[HSE06] Yb2Ge2O7 pyrochlore: computed direct gap Eg^dir = 4.72 eV
[HSE06] Al2 Ge1 O5 [Pnma]: computed direct gap Eg^dir = 5.79 eV
[HSE06] Se2 Y1 [Immm]: computed direct gap Eg^dir = 1.59 eV, computed band gap with SOC = 1.04 eV
[HSE06] H1 In2 K5 Li1 N1 S5 [Cc]: computed direct gap Eg^dir = 3.14 eV, computed band gap with SOC = 3.14 eV
[HSE06] Ba1 O6 Sr1 Te1 Zn1 [R-3]: computed direct gap Eg^dir = 4.27 eV, computed band gap with SOC = 4.26 eV
[HSE06] cubic CdO2 [Pa-3]: computed direct gap Eg^dir = 3.08 eV, volumetric mass density = 6.38 g cm⁻³, signed distance to the hull of all other phases (positive above) = 177 meV/atom
[r2SCAN] clinoenstatite-type MgGeO3: computed direct gap Eg^dir = 3.59 eV, computed band gap with SOC = 3.45 eV [observed: MgGeO3 (Pbca): optical gap 5.68 eV (polycrystal, 295 K, diffuse reflectance)]
[HSE06] Mo2 S3 Se1 [P3m1]: computed direct gap Eg^dir = 1.68 eV
[HSE06] Ba3 N3 O1 P1 [P213]: computed direct gap Eg^dir = 3.50 eV, computed band gap with SOC = 3.47 eV
[HSE06] GeSi3 [P-3m1]: computed direct gap Eg^dir = 0.97 eV, computed band gap with SOC = 0.31 eV
[HSE06] GdSc3S6 [P21/m]: computed direct gap Eg^dir = 1.43 eV
[HSE06] K2MoO4 [Fd-3m]: computed direct gap Eg^dir = 6.18 eV
[HSE06] As2 Hf2 O9 [Cmce]: computed direct gap Eg^dir = 6.15 eV, computed band gap with SOC = 6.14 eV
[HSE06] Sr2Al2O5 [Ima2]: computed direct gap Eg^dir = 4.70 eV, computed band gap with SOC = 4.70 eV, volumetric mass density = 4.61 g cm⁻³, signed distance to the hull of all other phases (positive above) = 68 meV/atom
[HSE06] Cd2 Se3 Te1 Zn2 [C2]: computed direct gap Eg^dir = 1.78 eV
[HSE06] La1 O3 Rb3 [C2/m]: computed direct gap Eg^dir = 3.22 eV, computed band gap with SOC = 2.96 eV
[HSE06] Li1 Nb5 O8 [P21/c]: computed direct gap Eg^dir = 0.29 eV
[HSE06] Nb2 O5 [C2/c]: computed direct gap Eg^dir = 4.41 eV, computed band gap with SOC = 3.60 eV [observed: Nb2 O5 (orthorhombic, Pbam): band gap 3.5 eV; Nb2 O5 (phase not stated): band gap 3.41 eV]
[HSE06] BiSb3O4(AsO4)4 [P1]: computed direct gap Eg^dir = 3.30 eV, computed band gap with SOC = 3.30 eV
[r2SCAN+U] Fe1 Ga1 O6 Sr3 [Cmcm]: computed direct gap Eg^dir = 2.51 eV
[HSE06] Cd1 Cu2 O4 [P2/c]: computed direct gap Eg^dir = 2.07 eV, computed band gap with SOC = 1.66 eV
[HSE06] Ba1 K2 O2 [P-3m1]: computed direct gap Eg^dir = 4.00 eV, computed band gap with SOC = 3.61 eV
[HSE06] Cs2 F6 Ga1 In1 [R-3m]: computed direct gap Eg^dir = 4.62 eV, computed band gap with SOC = 4.60 eV
[HSE06] N4 Na6 W1 [P63mc]: computed direct gap Eg^dir = 2.68 eV, computed band gap with SOC = 2.68 eV